Compound  Symmetry  System  Functional  Remark  Computed VBM–CBM gap [eV]  observed
Rb4BeAsP  #160  -  DFT-HSE06  -  1.4  -
C3H3N7O3  #2  -  optB86b-vdW  -  3.1  -
AgAu5In4Sb4  P-1  -  DFT-PBEsol  -  0.0  -
V5CuC2 (vanadium copper carbide)  #71  -  vdW-DF-cx  -  0.0  -
C12H10Br2CdN2O4  #2  -  OFR2  -  2.2  -
HfIr8 intermetallic  #139  -  SCAN  -  0.0  -
KBaP (potassium barium phosphide)  #216  (110) plane strained biaxially by -1.2%  AK13  -  3.3  -
ZrAu2Al intermetallic  #194  -  DFT-HSE06  -  0.0  -
Ge3SiC4  P-6m2  +1% uniaxial strain along [11-20]  GW (G0W0@r²SCAN)  -  2.1  -
Ta2Sn3S2Se8  #156  -  TASK  -  0.0  -
Cu2MgSiSSe3  #8  at the lattice parameters of Cu2MnSiSSe3  LC-ωPBE  -  7.0  -
ZrIrAl intermetallic  #189  -  DFT-HSE06  -  0.0  -
AuPd3 intermetallic  #65  under an applied pressure of 1.5 GPa  DFT-r2SCAN  -  0.0  -
ZrGe (zirconium germanide)  #62  under an applied pressure of 8 GPa  DFT-PBEsol  -  0.0  ZrGe (Pnma) at ambient pressure: band gap 0 eV (metallic, no gap)
CaInBr3 (calcium indium bromide)  #160  -  DFT-HSE06  -  4.5  -
V2Mn3Co intermetallic  #166  -  DFT-PBEsol  -  0.0  -
Mn5Ir intermetallic  #123  -  PBEsol+SOC  doubtful  0.0  -
Mn4Hg2SeTe5  #8  at the lattice parameters of Cd4Hg2SeTe5  DFT-HSE06  -  0.8  -
C2H9N4Te4P  #9  -  HSE06+D3(BJ)  -  1.9  -
Ca4PbO5 (calcium lead oxide)  #79  -  DFT-HSE06  -  3.5  -
SnMg5Se4Te2  #156  -  DFT-HSE06  -  1.6  -
C7H5P  #7  -  TASK  -  3.5  -
SrZn3Ga intermetallic  #107  -  DFT-HSE06  -  0.0  -
NaCl-type YP  -  -  DFT-PBEsol  -  0.0  band gap 1.0 eV
Hf2IrSi2 (hafnium iridium silicide)  #127  applied [100]–[001] shear of +4.5%  DFT (LDA)  -  0.0  -
AlSr2NbO6  P4/mmm  -  HSE06@PBE  -  2.5  -
Ir3Ag2Cu2  I4mm  -  DFT (LDA)  -  0.0  -
BaGa2Al2O7  R32  -  vdW-DF-cx  -  2.7  -
SrZrSeO6  P312  on the lattice of SrZrTeO6  DFT-HSE06  -  3.5  -
C6H10S2  #14  (001) plane strained biaxially by -1.5%  HISS  -  5.2  -
Mn  #194  optimized at 10 GPa from an initial P63/mmc cell  DFT-HSE06  -  0.0  Mn (P4132) at ambient pressure: band gap 0 eV (a metal, no gap)
wurtzite CdSe  -  -1.2% axial strain in the [1-100] direction  DFT-r2SCAN  -  1.1  unstrained CdSe (P63mc): band gap 1.7 eV (bulk)